In the lab, AlF3 (R-3c) shows a bulk modulus of 53.06 GPa (powder, 295 K, diamond-anvil X-ray diffraction). Within r²SCAN, AlF3 (I4132) is found to have an incompressibility of 38 GPa. Within r²SCAN, TiTaFe4Sn2 (P4/mmm) is found to have an incompressibility of 145 GPa. Within r²SCAN, Ca$_{2}$Hf$_{5}$O$_{12}$ (No. 2) is found to have an incompressibility of 158 GPa. GaTi$_{4}$N$_{3}$ (No. 194) was studied in r²SCAN, where its incompressibility equals 217 GPa.